Computed values

| compound | symmetry | system | method | remark | result | expt. |
|---|---|---|---|---|---|---|
| Au₂SiSe₃ | Imm2, no. 44 | - | r2SCAN+SOC | - | ΔHf -0.07 eV per atom | - |
| PbSi₄C | Imm2, no. 44 | -3.6% [010] uniaxial strain, lateral dimensions fixed | DFT-PBEsol | doubtful | energy relative to the unstrained structure 13.52 meV per atom | - |
| 4H-silicon carbide | P6₃mc, no. 186 | - | non-SCC DFTB (tight binding) | - | average volume per atom 10.5 Å^3/atom | SiC (R3m): volume = 10.35 Å³/atom (diffraction) |
| BaSb | P-62m | - | DFT (r2SCAN) | without LO-TO splitting | highest-frequency Γ mode without LO–TO splitting 170 cm-1 | - |
| TaZnSi₂ | P4/mmm, no. 123 | - | DFT (r2SCAN) | - | D_calc 8.614 g/cm^3; mean nearest-neighbour (NN) spacing 2.692 Å; a-axis length 4.062 Å; unit-cell edge length c 3.535 Å; mean Si-site bond distance (CN = 12) 2.752 Å | - |
| zinc telluride | - | +1.5% uniaxial strain parallel to [111] | hybrid DFT (HSE06) | - | calculated direct gap Eg,dir 2.159 eV | unstrained ZnTe (zincblende, F-43m): band gap = 2.28 eV (300 K) |
| Nb3W | Fm-3m | - | SOGGA | - | density of states within about 0.2 eV of the Fermi energy 1.049 states/eV per atom; average Fermi velocity 6.108 10⁵ m/s; Hill-averaged shear modulus GH 53.50 GPa; aggregate Young's modulus Y (VRH) 148.4 GPa; elastic stiffness coefficient c11 326.5 GPa; elastic stiffness coefficient c12 165.4 GPa | - |
| Na₂PbI₄ | Cmmm, no. 65 | -2.4% (001) biaxial strain | DFT-PBEsol | - | static dielectric constant κ 10.3 | - |
| TiPdGe | P-62m | - | MS1 | doubtful: it includes the strain energy of another functional's geometry | ΔHf -0.81 eV per atom | - |
| Gd₂B | R3̄m, no. 166 | - | PET-OMat-S (machine-learned potential) | - | min. optical phonon freq. at Γ (imag. as negative) 84.89 cm-1 | - |
| ordered CaMg₀.₅Zn₁.₅ | R3̄m, no. 166 | - | DFT (r2SCAN) | - | average volume per atom 21.5 Å^3/atom | - |
| AlB₄N₅ | R3m, no. 160 | - | PET-OMAD-S (machine-learned potential) | - | elastic stiffness coefficient c44 181.4 GPa; Poisson's ratio from the Hill-averaged bulk and shear moduli 0.196; empirical-model Hv 35.36 GPa; longitudinal acoustic velocity (polycrystalline average) 13.39 km/s; isotropic aggregate VS 8.238 km/s; elastic Debye temperature θD 1432 K | - |
| In₂AlAsSb₂ | Imm2, no. 44 | - | DFT-PBEsol | - | ω_max(Γ) of the simulation cell 311.8 cm-1 | - |
| CsK3S2 | P-4m2 | - | DFT (r2SCAN) | - | directionally averaged hole effective mass (harmonic mean) 2.305 m0 | - |
| SnPb₄Se₂Te₃ | R3m, no. 160 | - | PET-MAD-S 1.6 (machine-learned potential) | - | ΔHf -0.53 eV per atom | - |
| MoPt₃ | Pmmn, no. 59 | - | PET-OMat-S (machine-learned potential) | without LO-TO splitting | highest-frequency Γ mode without LO–TO splitting 186 cm-1 | - |